r2SCAN+rVV10 run on Ag3SnCl8 (space group C222) (remark: without LO-TO splitting) finished: ω_max(Γ) = 304 1/cm
DFT (r2SCAN) run on trigonal MgSr3Ge2O8 (space group #164) (remark: has imaginary modes; without LO-TO splitting) finished: ω_max(Γ) = 871 1/cm
DFT (r2SCAN) run on triclinic NbCaO4 (space group #2) (remark: without LO-TO splitting) finished: ω_max(Γ) = 968 1/cm
r2SCAN+rVV10 run on NaCl-type KBr (remark: without LO-TO splitting) finished: ω_max(Γ) = 125 1/cm; vs experiment: KBr (Fm-3m): highest zone-centre phonon 115 cm⁻¹ (film, far-infrared transmission)